Calculated properties

compound  space group  case  theory  result  measured
Nb2V5Mo5  C2/m  -  r2SCAN  a-axis length 13.17 Å; b 4.323 Å; cell length c 7.690 Å  -
tetragonal La2Pd2Te  #127  -  PBEsol  a-axis length 7.813 Å; cell length c 3.925 Å; ρ 8.569 g/cm³; mean nearest-neighbour (NN) spacing 2.883 Å; shortest interatomic distance 2.719 Å  -
diamond-cubic germanium  #227  vanadium at a substitutional site, sublattice concentration 1/54  r2SCAN  a-axis length 5.682 Å; average distance from the dopant site to its 4 nearest neighbors 2.468 Å; change in average atomic volume 0.412 %  -
rhombohedral Co2Ni3Pt2  #160  -  PBEsol  a-axis length 2.601 Å; cell length c 43.27 Å  -
TaNb2WP4  Pmm2  Hf substituting for Nb (site 2 of 2), 1 in 8  r2SCAN  a-axis length 3.302 Å; b 3.328 Å; cell length c 11.35 Å; average distance from the dopant site to its 6 nearest neighbors 2.564 Å; change in average atomic volume 0.738 %  -
D022 TaPd3  I4/mmm  Re substituting for Pd (site 2 of 2), 3.7% Re  r2SCAN  a-axis length 3.921 Å; cell length c 7.924 Å; average distance from the dopant site to its 12 nearest neighbors 2.772 Å; change in average atomic volume 0.319 %  -
orthorhombic dicalcium germanate  #70  -  PBEsol  a-axis length 6.294 Å; b 10.08 Å; cell length c 12.18 Å; ρ 3.726 g/cm³; mean nearest-neighbour (NN) spacing 1.920 Å; mean interatomic distance between calcium and its 6 nearest neighbouring atoms 2.375 Å  Ca2GeO4 (γ, olivine type, Pnma): density = 3.53 g/cm³
BaZnSn  P63/mmc  Al substituting for Zn, 1 in 8  r2SCAN  a-axis length 4.674 Å; cell length c 10.10 Å; average distance from the dopant site to its 3 nearest neighbors 2.725 Å; change in average atomic volume 0.425 %  -
brownmillerite C2A  -  Rh substituting for Ca (Rh_Ca), sublattice concentration 1/8  PBEsol  a-axis length 14.13 Å; b 5.404 Å; cell length c 5.258 Å; average distance from the dopant site to its 7 nearest neighbors 2.335 Å; change in average atomic volume -0.719 %  -
orthorhombic Ba2Ga3Pt4Sb  #21  Pd substituting for Pt (Pd_Pt) (site 1 of 3), sublattice concentration 1/12  r2SCAN  a-axis length 6.501 Å; b 6.544 Å; cell length c 10.23 Å; average distance from the dopant site to its 4 nearest neighbors 2.614 Å; change in average atomic volume 0.062 %  -
cubic dimagnesium plumbide  #225  -  r2SCAN  a-axis length 6.820 Å  a = 6.82 Å (fluorite type (C1))
monoclinic As2Bi3La6Sb  #12  -  r2SCAN  a-axis length 20.00 Å; b 4.577 Å; cell length c 9.195 Å; ρ 7.028 g/cm³; mean nearest-neighbour (NN) spacing 3.181 Å; cell angle beta (conventional cell) 103.5 degrees  -
MoP2  Cmc21  As substituting for Mo, 12.5% As  r2SCAN  a-axis length 3.219 Å; b 11.35 Å; cell length c 5.009 Å; average distance from the dopant site to its 7 nearest neighbors 2.671 Å; change in average atomic volume 3.370 %  -
Cr3Si-type PtTi3  -  Pd substituting for Pt (Pd_Pt), sublattice concentration 1/8  r2SCAN  a-axis length 5.025 Å; average distance from the dopant site to its 12 nearest neighbors 2.823 Å; change in average atomic volume 0.158 %  -
Ti2RhSi2  P4/mbm  Ge substituting for Si, 1 in 12  r2SCAN  a-axis length 6.124 Å; cell length c 3.893 Å; average distance from the dopant site to its 9 nearest neighbors 2.594 Å; change in average atomic volume 0.551 %  -
orthorhombic-II hafnium(IV) oxide  -  Au substituting for Hf (Au_Hf), sublattice concentration 1/8  r2SCAN  a-axis length 5.648 Å; b 3.350 Å; cell length c 6.437 Å; average distance from the dopant site to its 9 nearest neighbors 2.392 Å; change in average atomic volume 2.355 %  -
stannite Cu2SiTe4Zn  -  -  r2SCAN  a-axis length 5.987 Å; cell length c 11.89 Å  a = 5.972 Å (tetragonal)
cubic O6PtRa2Sc  #225  Ni substituting for Pt (Ni_Pt), sublattice concentration 1/4  r2SCAN  a-axis length 8.224 Å; average distance from the dopant site to its 6 nearest neighbors 1.963 Å; change in average atomic volume -1.297 %  -
monoclinic Al3As6In5P2  #8  Te substituting for P (Te_P) (next to 2 Al and 2 In), sublattice concentration 1/4  r2SCAN  a-axis length 27.41 Å; b 4.213 Å; cell length c 7.321 Å; average distance from the dopant site to its 4 nearest neighbors 2.816 Å; change in average atomic volume 3.045 %  -
hexagonal CoGeMn  #194  -  PBEsol  a-axis length 4.030 Å; cell length c 5.032 Å; ρ 8.753 g/cm³; mean nearest-neighbour (NN) spacing 2.390 Å; shortest interatomic distance 2.327 Å  a = 4.087, c = 5.316 Å (hexagonal Ni2In-type, X-ray diffraction)
AlTiTaO6  P42nm  -  r2SCAN  a-axis length 4.578 Å; cell length c 8.880 Å  -
Pd4Te  Fdd2  -  PBEsol  a-axis length 9.612 Å; b 13.24 Å; cell length c 5.040 Å; ρ 11.46 g/cm³; mean nearest-neighbour (NN) spacing 2.644 Å; shortest interatomic distance 2.643 Å  Pd4Te (primitive cubic): density = 11.4 g/cm³ (pycnometry)
cubic copper disulphide  #205  -  r2SCAN  a-axis length 5.783 Å  a = 5.79 Å (pyrite, synthesized under high pressure)
triclinic As6Ga5In3P2  #1  Mg substituting for In (Mg_In) (site 3 of 3), sublattice concentration 1/6  r2SCAN  a-axis length 4.026 Å; b 9.190 Å; cell length c 10.83 Å; average distance from the dopant site to its 4 nearest neighbors 2.542 Å; change in average atomic volume -0.651 %  -
monoclinic Ca5MgS6  #12  -  r2SCAN  a-axis length 6.885 Å; b 11.93 Å; cell length c 6.882 Å  -
tetragonal AgCaGeNi  #129  Si substituting for Ge (Si_Ge), sublattice concentration 1/8  r2SCAN  a-axis length 3.961 Å; cell length c 10.06 Å; average distance from the dopant site to its 4 nearest neighbors 2.245 Å; change in average atomic volume -0.300 %  -
cubic chromium disulfide  #205  Cl substituting for S (Cl_S), 12.5% Cl-doped  r2SCAN  a-axis length 5.821 Å; average distance from the dopant site to its 4 nearest neighbors 2.565 Å; change in average atomic volume 2.893 %  -
orthorhombic Co2Ge2Zr  #69  -  r2SCAN  a-axis length 5.364 Å; b 5.365 Å; cell length c 9.985 Å; ρ 8.191 g/cm³; mean nearest-neighbour (NN) spacing 2.418 Å; mean interatomic distance between zirconium and its 16 nearest neighbouring atoms 3.041 Å  -
monoclinic As5BGa2In2  #8  Ge substituting for As (Ge_As) (site 2 of 5), sublattice concentration 1/15  r2SCAN  a-axis length 13.31 Å; b 3.944 Å; cell length c 9.879 Å; average distance from the dopant site to its nearest neighbor 2.082 Å; change in average atomic volume -0.068 %  -
Rb2LiCrBr6  P-3m1  K substituting for Rb, 1 in 6  r2SCAN  a-axis length 7.386 Å; cell length c 6.406 Å; average distance from the dopant site to its 9 nearest neighbors 3.606 Å; change in average atomic volume -0.324 %  -
monoclinic La2NaTe4Tl  #10  Cd substituting for Tl (Cd_Tl), sublattice concentration 1/4  r2SCAN  a-axis length 8.068 Å; b 4.651 Å; cell length c 8.220 Å; average distance from the dopant site to its 6 nearest neighbors 3.326 Å; change in average atomic volume -1.477 %  -
Ru5Al6  C2/m  -  r2SCAN  a-axis length 7.317 Å; b 12.48 Å; cell length c 4.179 Å  -